First-principles data

[r²SCAN] PbTaNbO₆ (Cm, #8) (remark: doubtful): hole effective mass mh* harmonically averaged over directions = 0.742 m0
[sX-LDA] SrAgCu2 (R-3m): theoretical band gap Eg = 0.0 eV
[HSE] BaB2PbO6 (R-3), +3% biaxial strain in the (10-10) plane: theoretical band gap Eg = 3.2 eV
[MACE-MPA-0 (machine-learned potential)] HfVW (P3m1): formation energy from the elements = 0.1 eV/atom
[vdW-DF2] ZrNiGe (Pnma, #62): density of states within about 0.4 eV of the Fermi energy = 0.496 states/eV per atom
[GGA-PBEsol] ordered GaP₀.₂₅Sb₀.₇₅ (P3m1, #156), lattice parameters set to In₄PSb₃ values: min. optical phonon freq. at Γ (imag. as negative) = 38.59 cm-1
[rigid-ion Morse (force field)] Ca3ZnO4 (Pm): B0 = 89 GPa
[optB86b-vdW] La2LuScO6 (P21/c) (remark: doubtful: it includes the strain energy of another functional's geometry): formation energy from the elements = -3.8 eV/atom
[CAM-B3LYP] diamond (C), +2.4% equibiaxial strain in (110): theoretical direct band gap = 9.499 eV, elastic strain energy = 24.88 meV atom⁻¹, average in-plane stress (tensile positive) = 28.71 GPa [experiment: unstrained C (diamond, Fd-3m): smallest direct gap = 7.3 eV (298 K)]
[rVV10] orthorhombic SiS₂, +3% strain applied along the [100] axis (remark: doubtful: it relaxed to a cell whose proportions differ from the given one's by over 8%): elastic strain energy = 0.408 meV atom⁻¹, stress along the uniaxial loading direction (positive for tension) = 0.179 GPa
[HSE] La₂AuSi (Pmmm, #47): formation energy from the elements = -0.7 eV/atom
[r²SCAN] ordered In₀.₅Ga₀.₅P (R3m, #160): length of lattice vector a = 4.013 Å, lattice constant c = 39.53 Å, density ρ = 4.454 g/cm^3, mean nearest-neighbor separation = 2.423 Å
[PET-MAD-S 1.6 (machine-learned potential)] ScAu₂Sb (I4/mmm, #139): min. optical phonon freq. at Γ (imag. as negative) = 59.72 cm-1
[GGA-PBEsol] MgSe (P42/mnm), at 1.5 GPa: theoretical band gap Eg = 2.6 eV [experiment: MgSe (zincblende, F-43m) at ambient pressure: band gap = 4.0 eV]
[HSE12] Co3PtN (Pm-3m), +2% biaxial strain in the (001) plane: magnetic moment = 1.2 μB per atom
[PET-OMAD-S (machine-learned potential)] Nb₆PdRh (Pm3̄, #200): V/N = 17 A^3/atom
[HSE] VPt₃ (Pm3̄m, #221), -1.5% strain applied along the [001] axis: theoretical band gap Eg = 0.0 eV
[HSE] GaIn3BAs5 (Cm): hole effective mass mh* harmonically averaged over directions = 0.086 m0, formation energy referenced to the Cm phases of GaB₄As₅ and GaIn₄As₅ = 108.2 meV atom⁻¹
[optPBE-vdW] Au₂MnZrSe₄ (Fmm2, #42): V/N = 27 A^3/atom
[r²SCAN] ordered SnS₀.₂₅Se₀.₇₅ (R3̄m, #166): formation energy from the elements = -0.4 eV/atom
[LDA] Nb₂CdCl₆ (C2/m, #12): density of states within about 0.2 eV of the Fermi energy = 0.335 states/eV per atom
[r2SCAN+D3(BJ)-ATM] Zn6TiO8 (Fm-3m), +1.5% uniaxial strain along [111], other dimensions held: theoretical band gap Eg = 2.1 eV
[GGA-PBEsol] ZnHfN₂ (P3m1, #156), +1.5% strain applied along the [0001] axis: V/N = 12 A^3/atom
[r²SCAN] TiNbGe (P4/nmm, #129): electron-phonon resistivity at 300 K = 22 micro-ohm cm
[rVV10] VN2S6 (R3): density of states within about 0.2 eV of the Fermi energy = 0.438 states/eV per atom
[r²SCAN] TeO₂ (C2, #5) (remark: doubtful: it relaxed to a cell whose proportions differ from the given one's by over 8%; without LO-TO splitting): ω_max(Γ) = 782 cm-1 [experiment: TeO2 (alpha-TeO2 tetragonal, P41212): highest zone-centre phonon = 784 cm⁻¹ (single crystal, polarized Raman)]
[PET-OMat-S (machine-learned potential)] TaNb2W3C3 (P3m1): C44 = 102.3 GPa, Hill-averaged Poisson ratio = 0.296, longitudinal acoustic velocity (polycrystalline average) = 5.650 km s⁻¹, polycrystalline shear wave velocity = 3.040 km s⁻¹, ΘD (elastic) = 425.5 K
[r²SCAN] NaAlSbH (R3m, #160): formation energy from the elements = -0.3 eV/atom
[HSE] BaIrRhO₆ (P312, #149), +0.5% strain applied along the [0001] axis: V/N = 15 A^3/atom
[r²SCAN] Sc₂WB₆ (P6/mmm, #191): theoretical band gap Eg = 0.0 eV
[LDA] CuAu-ordered CuInS₂ (P4̄m2, #115): V/N = 20 A^3/atom [experiment: CuInS2 (I-42d): volume = 21.20 Å³/atom (diffraction)]
[r2SCAN+rVV10] BSe (Fm3̄m, #225): density of states within about 0.2 eV of the Fermi energy = 0.249 states/eV per atom, average band velocity magnitude at EF = 15.21 10⁵ m/s, ΔE relative to R3̄m = 1153 meV atom⁻¹